Computed values

## BN in F-43m
HSEsol results
cell volume per atom: 5.8 Å3/atom
expt.: volume 5.91 Å³/atom (diffraction)